DFT (r2SCAN) predicts that trigonal In3Al3As2Sb4 [P3m1] (on the lattice of Ga3Al3As2Sb4) has an elastic constant C33 of 150.9 GPa, an elastic constant C44 of 21.01 GPa, a Poisson's ratio (Hill average) of 0.350, a longitudinal speed of sound in a polycrystal of 4.690 km/s, a transverse speed of sound in a polycrystal of 2.250 km/s and an elastic Debye temperature of 250.4 K.

DFT (PBEsol) gives rhombohedral Y3ScO6 [R3] a volume of 13.5 Å³ per atom.

DFT (r2SCAN) gives rhombohedral InGa6As3Sb4 [R3m] (-1% biaxial strain in the (0001) plane) a calculated band gap of 0.00 eV.

DFT (r2SCAN) predicts that trigonal Al4W2Mo3 [P-3m1] has a density of 9.232 g/cm³, a mean distance to the nearest neighbour of 2.607 Å, a lattice constant a of 4.454 Å, a lattice constant c of 7.993 Å and a mean distance from the Al site to its 14 nearest neighbours of 2.887 Å.

DFT (r2SCAN) gives V [Im-3m] (+1.5% uniaxial strain along [111]) a volume of 13.3 Å³ per atom. In experiments on unstrained V (Im-3m), the volume is 13.86 Å³/atom (diffraction).

WC gives tetragonal Ca3PbSe4 [P4/mmm] a calculated band gap of 1.17 eV.

DFT (PBEsol) predicts that Li3TaNb2Co3Al3 [P1] has a bulk modulus of 132 GPa.

DFT (PBEsol) predicts that orthorhombic KAlO2 (+0.8% biaxial strain in the (001) plane) has a static dielectric constant of 8.5.

rev-vdW-DF2 predicts that orthorhombic BiSF [Pnma] has a calculated band gap of 1.81 eV.

OFR2 gives tetragonal CaInAlSe4 [I-4] (remark: doubtful: it relaxed to a cell whose proportions differ from the given one's by over 8%) a mean electron effective mass of 0.30 electron masses.

DFT (r2SCAN) predicts that tetragonal Rb2FeF5 [P4/mmm] (+3% uniaxial strain along [001]) has a largest spin moment on one atom of 4.221 μB, an energy relative to the unstrained cell of 4.325 meV/atom and a uniaxial stress, positive in tension of 2.533 GPa. Experimentally, unstrained Rb2FeF5 (Pnma) has an ordered moment of 3.5 μB (for Fe, 0 K, neutron diffraction).

SevenNet-l3i5 (machine-learned potential) gives rhombohedral In6AlP3As4 [R3m] a formation energy of -0.07 eV per atom.

DFT (r2SCAN) predicts that orthorhombic Gd3Sn7 [Cmmm] has a net magnetic moment of 2.13 μB per atom.

PBEsol+D3 predicts that monoclinic SiBr4 [C2/c] (at 8 GPa) has a mean electron effective mass of 0.99 electron masses.

PET-OMat-S (machine-learned potential) gives tetragonal Cr2NiAu [P4/mmm] (+2.4% uniaxial strain along [110], other dimensions held) an energy relative to the unstrained cell of 8.246 meV/atom and a uniaxial stress, positive in tension of 7.973 GPa.

evGW@r2SCAN gives SiSn [P-3m1] (+2% uniaxial strain along [11-20]) (remark: doubtful) a calculated band gap of 0.63 eV.

hybrid DFT (HSE06) gives orthorhombic Mg2MoO5 [Cmcm] (at 5 GPa) a calculated band gap of 3.06 eV.

mBEEF predicts that monoclinic C [C2/m] has a calculated smallest direct gap of 5.035 eV. Measurements on C (Fd-3m) find a smallest direct gap of 7.3 eV (ultraviolet reflectance with Kramers-Kronig analysis).

SG4 gives NiAu2Cu5 [Pmmm] a volume of 12.8 Å³ per atom.

DFT (r2SCAN) predicts that monoclinic Ag4NiIn3 [P2/m] has a shortest distance from Ag to its first shell of neighbours of 2.858 Å and a longest distance from Ag to its first shell of neighbours of 3.865 Å.

hybrid DFT (HSE06) gives tetragonal NaMnSb2 [P4/nmm] a density of states within about 0.2 eV of the Fermi level of 0.399 states/eV per atom and a largest spin moment on one atom of 4.394 μB.

DFT (r2SCAN) gives Hf4GaO8 [F-43m] a density of 7.763 g/cm³, a mean distance to the nearest neighbour of 2.137 Å, a lattice constant a of 9.205 Å and a mean distance from the O site to its first shell of neighbours of 2.155 Å.

DFT (r2SCAN) gives monoclinic ScCr5 [C2/m] (on the lattice of ScMo5) (remark: doubtful) a density of states within about 0.2 eV of the Fermi level of 0.943 states/eV per atom, a spin polarisation near the Fermi level of 13.27 %, a shear modulus (Hill average) of 35.50 GPa, a Young's modulus (Hill average) of 87.64 GPa, a largest spin moment on one atom of 3.420 μB and a Poisson's ratio (Hill average) of 0.234.

rev-vdW-DF2 predicts that trigonal Zr2PtS6 [P-3m1] has a shear modulus (Hill average) of 29.60 GPa, a Young's modulus (Hill average) of 71.87 GPa, an elastic constant C11 of 151.3 GPa, an elastic constant C12 of 34.52 GPa and an elastic constant C13 of 12.85 GPa.